Calculations on WPdP₈ [P3̄1c] with r2SCAN yield a cell volume per atom of 15.4 A^3/atom.

Calculations on NaErTe₂ [R3̄m] with r²SCAN+rVV10 yield a cell volume per atom of 30.5 A^3/atom.

With r2SCAN, we obtain for Na₂W₂O₇ [I4/mmm] a cell volume per atom of 13.0 A^3/atom. Experimentally, Na2W2O7 (Cmce) has a volume of 14.36 Å³/atom (diffraction).

With r²SCAN+D4, we obtain for V₄Se₅S₄I₄ [P4/nmm] a cell volume per atom of 29.6 A^3/atom.

Calculations on Na₂MnO₃ [C2/m] with PBE yield a cell volume per atom of 10.7 A^3/atom.

Calculations on SrBe₉O₁₀ [P3] with r2SCAN yield a cell volume per atom of 8.9 A^3/atom.

Calculations on KCr₂Cl₅ [P4/mmm] with PBE yield a cell volume per atom of 33.0 A^3/atom.

Calculations on CsAgTiF₇ [Cmcm] with r²SCAN+U yield a cell volume per atom of 17.3 A^3/atom.

Calculations on α-NaAlO₂ [R3̄m] with r²SCAN+rVV10 yield a cell volume per atom of 9.3 A^3/atom.

With PBE, we obtain for Zr₂Cu₈Be₉ [R3̄m] a cell volume per atom of 11.1 A^3/atom.

With r2SCAN, we obtain for OsSbTe [P2₁/c] a cell volume per atom of 22.6 A^3/atom.

With r²SCAN+rVV10, we obtain for BiGaO₃ [Pcca] a cell volume per atom of 13.7 A^3/atom.